{"formula": "monoclinic ordered Co3Si0.5Ge1.5", "sg": "Cm, #8", "case": "-3.6% uniaxial strain along [001]", "xc": "DFT (PBEsol)", "volume per atom [Å³/atom]": 12.0}
{"formula": "simple cubic As", "xc": "optB88-vdW", "volume per atom [Å³/atom]": 20.7, "measured": "As (R-3m): volume = 21.52 Å³/atom (299 K, diffraction)"}